With PET-MAD-S 1.6 (machine-learned potential), we obtain for Ge3C (P-3m1, trigonal) a wavenumber of the lowest-lying optical phonon at the Brillouin zone centre (negative if imaginary) of 50.56 cm^-1.

Calculations on rhombohedral Bi with PW91 yield a volume per atom of 36.7 Å³ per atom. When it is measured, the volume is 35.38 Å³/atom (diffraction).

Calculations on Y2CdSe4 (P3m1, trigonal) (at 0.5 GPa) with revTPSS yield a volume per atom of 33.4 Å³ per atom.

With PBEsol+D4, we obtain for wurtzite InSb (P63mc) a formation energy of -0.02 eV per atom. When InSb (zincblende, F-43m) is measured, the formation enthalpy is -30.5 kJ/mol (300 K).

Calculations on rock-salt RbBr (biaxially strained by -1% in the (001) plane) with GGA-PBEsol (remark: without LO-TO splitting) yield a highest Γ-point phonon frequency of 93 cm^-1. As measured, RbBr (Fm-3m) has a highest zone-centre phonon of 88 cm⁻¹ (film, far-infrared transmission).

With GGA-PBEsol, we obtain for ordered In0.5Al0.5Sb (P-4m2, tetragonal) an a-axis length of 4.487 Å, a lattice parameter c of 6.323 Å, a mass per unit volume of 5.026 g/cc, a mean distance to the closest neighbouring atom of 2.716 Å, a distance from indium to the closest atom in its first coordination shell of 2.805 Å and a maximum distance from In to its first-shell neighbors of 2.805 Å.

Calculations on InScAl2O6 (P21/c, monoclinic) (+1% biaxial strain parallel to (001), zero out-of-plane strain) with PET-MAD-S 1.6 (machine-learned potential) (remark: without LO-TO splitting) yield a highest Γ-point phonon frequency of 798 cm^-1.

Calculations on GdAuAl3 (I4mm) with PW91 yield a largest local magnetic moment (spin contribution) of 6.951 μB.